monoclinic ordered Ge0.3125Si0.6875 (space group #6), (001) in-plane biaxial strain of +0.5% by GLLB-SC => direction-averaged hole mass mh (harmonic mean) 0.184 m_e
monoclinic In2AlGaN3As (space group #8) by PBEsol => cell volume per atom 15.4 A^3/atom
monoclinic Na3Pb2 (space group #12), +4.5% shear deformation between [001] and [010] by PBE (remark: doubtful) => average DOS within approximately ±0.2 eV of the Fermi level 0.294 states/eV per atom
cubic nickel disilicide (space group #225), (110) in-plane biaxial strain of -0.8% by LDA => average DOS within approximately ±0.2 eV of the Fermi level 0.292 states/eV per atom, Fermi velocity averaged over the Fermi surface 6.441 10⁵ m/s, energy difference ΔE with respect to the unstrained lattice 1.439 meV per atom
tetragonal Cr2Tl (space group #139), under uniaxial strain of +1.5% in the [001] direction, other dimensions fixed by LDA => computed band gap 0.00 eV
rhombohedral ordered Sn0.25Si0.75 (space group #160) by PBEsol (remark: without LO-TO splitting) => highest Γ-point phonon frequency 465 cm-1
orthorhombic Ru2CTe (space group #31), (001) in-plane biaxial strain of -1.6% by PBE => computed band gap 0.00 eV
hexagonal La2O2S (space group P-3m1), +1.5% biaxial strain in the (0001) plane by PBE => εs 18.0
SnGe3Si8 (space group P3m1), +1.2% biaxial strain in the (0001) plane by GFN1-xTB (tight binding) => cell volume per atom 23.6 A^3/atom
cubic niobium (space group #229), under an applied pressure of 8 GPa by EAM (force field) => cell volume per atom 17.3 A^3/atom; vs measured: Nb (Im-3m) at ambient pressure: volume 17.98 Å³/atom (diffraction)
rhombohedral bismuth sulfide (space group #166) by PET-MAD-S 1.6+D3(BJ) (machine-learned potential) (remark: without LO-TO splitting) => highest Γ-point phonon frequency 273 cm-1
hexagonal magnesium telluride (space group #186) by r²SCAN => computed minimum direct energy gap 3.020 eV; vs measured: MgTe (F-43m): band gap 3.5 eV (quoted in the Experimental column of Table 1)
trigonal WNbSe2Te2 (space group #156) by MS2 => average DOS within approximately ±0.2 eV of the Fermi level 0.540 states/eV per atom
monoclinic CaMgCl4 (space group #12), C2/m atomic arrangement with 50% mixed pairs by LDA (remark: doubtful: it includes the strain energy of another functional's geometry) => total-energy difference E − E(ordered P-3m1) -9.199 meV per atom
4H-silicon carbide, under an applied pressure of 7.5 GPa by Tersoff (force field) => cell volume per atom 10.0 A^3/atom; vs measured: SiC (R3m) at ambient pressure: volume 10.35 Å³/atom (diffraction)
Ti2Cl3Br3, sheet, +0.5% biaxial strain in its plane by PBEsol => net magnetic moment μ 0.25 μB per atom
monoclinic InGaAl2Sb4 (space group #8) by PBE => VRH shear modulus G 26.06 GPa, Hill Young's modulus EH 65.45 GPa, Voigt-Reuss-Hill Poisson ratio ν_VRH 0.256, empirically estimated Vickers hardness 3.935 GPa, longitudinal wave velocity of the polycrystalline aggregate 4.085 km s⁻¹
hexagonal La2HfN2Se2 (space group #187) by MACE-MPA-0 (machine-learned potential) (remark: without LO-TO splitting) => highest Γ-point phonon frequency 402 cm-1
orthorhombic AlAgCu (space group #74) by PBEsol => mass per unit volume 7.192 g/cm3, mean distance to the closest neighbouring atom 2.598 angstrom, a-axis lattice constant 4.879 angstrom, b lattice parameter 5.306 angstrom, c-axis length 7.077 angstrom, average of the 16 shortest interatomic distances from the Al site 3.005 angstrom
α-silicon nitride (space group #159) by GFN1-xTB (tight binding) => direction-averaged hole mass mh (harmonic mean) 2.416 m_e
rhombohedral HgSnCO (space group #160), +5.4% shear deformation between [1-100] and [0001] by PBE => mean distance to the closest neighbouring atom 2.105 angstrom, shortest Hg–neighbor distance in the first coordination shell 2.178 angstrom
orthorhombic ordered Hf0.75Zr0.25O2 (space group #25), (010) in-plane biaxial strain of +3% by PBEsol => average in-plane stress (tensile positive) 7.081 GPa
NaLiSiH6 (space group F-43m) by r²SCAN => cell volume per atom 9.5 A^3/atom
hexagonal WMoS2Se2 (space group #187), (0001) in-plane biaxial strain of +3% by vdW-DF => cell volume per atom 22.6 A^3/atom
Ga2O3 (space group R-3), on the lattice of Al2O3 by HSEsol => computed minimum direct energy gap 5.881 eV; vs measured: unstrained Ga2O3 (β, C2/m): smallest direct gap 4.9 eV (ARPES)
orthorhombic BAlNP (space group #26) by PBEsol => bulk modulus B 168 GPa
TaTi3Si3Ge (space group Pm) by PBEsol => cell volume per atom 14.9 A^3/atom
NaLiTe2 (space group P63/mmc) by SevenNet-l3i5 (machine-learned potential) => cell volume per atom 28.6 A^3/atom
orthorhombic LiYAuP2 (space group #47) by PBEsol+SOC => average DOS within approximately ±0.2 eV of the Fermi level 0.431 states/eV per atom
trigonal HfNbWC3 (space group #156), same cell size and shape as TaNbWC3 by PBEsol => average DOS within approximately ±0.2 eV of the Fermi level 0.333 states/eV per atom
orthorhombic LiInSeTe (space group #24), (001) in-plane biaxial strain of -0.75% by AM05 => electron effective mass m* 0.21 m_e
rock-salt ZrN (space group Fm-3m), +2% biaxial strain in the (001) plane by PBE => cell volume per atom 12.5 A^3/atom; vs measured: unstrained ZrN (Fm-3m): volume 11.99 Å³/atom (diffraction)